First-principles data

tetragonal AgRhCa2N (P4/mmm)
functional: PET-OMat-S (machine-learned potential)
cell volume per atom: 20 Å3/atom

zinc-blende GaN (F-43m), +1.5% [111] uniaxial strain
functional: Tersoff (force field)
cell volume per atom: 11 Å3/atom
measured: unstrained GaN (P63mc): volume = 11.52 Å³/atom (diffraction)

trigonal ZnAuLaAs2 (P3m1)
functional: SCAN+rVV10
cell volume per atom: 22 Å3/atom

Nb (R-3m)
functional: r2SCAN meta-GGA
cell volume per atom: 18 Å3/atom
measured: Nb (Im-3m): volume = 17.98 Å³/atom (diffraction)

monoclinic La6As2PSb3 (C2/m)
functional: GAM
cell volume per atom: 33 Å3/atom

cubic double perovskite NbAlSr2O6
functional: vdW-DF-cx
cell volume per atom: 12 Å3/atom

CaCdSn2O6 (Imm2)
functional: r2SCAN meta-GGA
cell volume per atom: 12 Å3/atom

orthorhombic AlMn2 (Fmmm)
functional: PET-OMat-S (machine-learned potential)
cell volume per atom: 11 Å3/atom

Ir2Ni (Immm)
functional: SevenNet-l3i5 (machine-learned potential)
cell volume per atom: 13 Å3/atom

ZnGeO3 (Pmma)
functional: rVV10
cell volume per atom: 12 Å3/atom

orthorhombic Ta2TiC3 (Immm)
functional: SevenNet-0 (machine-learned potential)
cell volume per atom: 11 Å3/atom

AgYGaSn (Pmmm)
functional: r²SCAN+rVV10
cell volume per atom: 21 Å3/atom

CuCd2InSe4 (Cm)
functional: HSE06 hybrid DFT
cell volume per atom: 27 Å3/atom

monoclinic Ge5Si3 (Pm), +2.4% biaxial strain parallel to (001)
functional: r²SCAN+rVV10
cell volume per atom: 22 Å3/atom

orthorhombic RbHS (Cmcm), 3 GPa, Ama2 starting geometry
functional: BEEF-vdW
cell volume per atom: 23 Å3/atom

trigonal InGeBiS (P3m1)
functional: HSE06+D3(BJ)
cell volume per atom: 27 Å3/atom

monoclinic CaSr2BaTe4 (P2/m)
functional: rev-vdW-DF2
cell volume per atom: 37 Å3/atom

rhombohedral InBiSe3 (R3m), under 3 GPa pressure
functional: PET-OMat-S+D3(BJ) (machine-learned potential)
cell volume per atom: 25 Å3/atom

rhombohedral Bi2Se3 (R-3c)
functional: DFT (PBEsol)
cell volume per atom: 31 Å3/atom
measured: Bi2Se3 (R-3m): volume = 28.38 Å³/atom (diffraction)

cubic InCa3O (Pm-3m), under 2 GPa pressure
functional: DFT-LDA
cell volume per atom: 21 Å3/atom

Li2NaZnF6 (Fm-3m)
functional: SevenNet-0 (machine-learned potential)
cell volume per atom: 14 Å3/atom

monoclinic AlGaP2 (C2/m)
functional: PET-OMat-S+D3(BJ) (machine-learned potential)
cell volume per atom: 21 Å3/atom

monoclinic RuGe2 (C2/m), under 5 GPa pressure
functional: PET-OMAD-S (machine-learned potential)
cell volume per atom: 15 Å3/atom

Mg2Zn2S3O (Cm)
functional: r2SCAN meta-GGA
cell volume per atom: 18 Å3/atom

CuPt-ordered AlGaAs2, -1.5% biaxial strain parallel to (0001)
functional: DFT (PBEsol)
cell volume per atom: 22 Å3/atom

tetragonal Zr2Hf2CN3 (P4mm)
functional: optB88-vdW
cell volume per atom: 12 Å3/atom

Sn2PtS6 (C2/m)
functional: rev-vdW-DF2
cell volume per atom: 22 Å3/atom

rhombohedral ZnLaPO (R-3m), -3% [11-20] uniaxial strain
functional: HSE03
cell volume per atom: 18 Å3/atom

hexagonal In2Sr2PAs (P-6m2)
functional: r2SCAN meta-GGA
cell volume per atom: 29 Å3/atom

monoclinic Sr2O5I (C2)
functional: SevenNet-0 (machine-learned potential)
cell volume per atom: 19 Å3/atom

rhombohedral Fe2LiIO6 (R3)
functional: DFT (PBEsol)
cell volume per atom: 11 Å3/atom

orthorhombic Nb2C (Pnnm)
functional: HSE06 hybrid DFT
cell volume per atom: 14 Å3/atom